| formula | symmetry | system | theory | remark | result | experiment |
|---|---|---|---|---|---|---|
| LuHBr2 | P63/mmc | - | DFT-LDA | doubtful | me* 0.71 m₀ | - |
| Mg2N3Ta | C2/c | - | HSE06 hybrid DFT | - | mean bond length at the Ta site for 5-fold coordination 2.033 Å | - |
| ordered Hf0.5Zr0.5O2 | P2_1/m | - | DFT (PBEsol) | - | E_form -3.60 eV atom⁻¹ | - |
| Mg2SiO4 | Fd-3m | +3% biaxial strain in the (110) plane | DFT (PBEsol) | without LO-TO splitting | ω_max(Γ) 779 1/cm | unstrained Mg2SiO4 (spinel, Fd-3m): highest zone-centre phonon = 837 cm⁻¹ (powder, micro-Raman) |
| HgTe | F-43m | - | optB88-vdW | - | average volume per atom 35.1 Å³/atom | volume = 34.01 Å³/atom (diffraction) |
| CsBa2O6At | R-3 | - | DFT (PBEsol) | - | E_form -1.67 eV atom⁻¹ | - |
| ordered Mg0.5Zn0.5S0.75Te0.25 | Amm2 | under 2 GPa pressure | PET-OMat-S (machine-learned potential) | - | average volume per atom 23.2 Å³/atom | - |
| Hf2TiNbN | P4/mmm | - | MS-PBEl | - | mean density of states in a window of roughly ±0.2 eV centred on EF 0.600 states/eV per atom | - |
| RbIrF6 | R-3m | - | DFT (PBEsol) | - | bulk modulus 15 GPa | - |
| Al2GaN2P | P3m1 | - | PET-OMAD-S (machine-learned potential) | without LO-TO splitting | ω_max(Γ) 709 1/cm | - |
| AuK3O2 | Ibam | keeping the K3AgO2 lattice | r2SCAN meta-GGA | - | lowest zone-center optical phonon frequency (negative if imaginary) 56.14 1/cm | - |
| ordered PbSe0.5Te0.5 | R-3m | - | DFT-LDA | - | average volume per atom 29.8 Å³/atom | - |
| Ga2Rh | I4/mcm | - | DFT (PBEsol) | - | E_form -0.48 eV atom⁻¹ | - |
| ordered Hg0.5Mg0.5S0.75Se0.25 | Pmm2 | - | HISS+SOC | - | calculated Eg 2.18 eV | - |
| ordered GaP0.25As0.5Sb0.25 | P-42m | - | r2SCAN+rVV10 | doubtful: it includes the strain energy of another functional's geometry | E_form -0.35 eV atom⁻¹ | - |
| CoTa3W2 | P4/mmm | - | HSE06 hybrid DFT | - | average volume per atom 15.9 Å³/atom | - |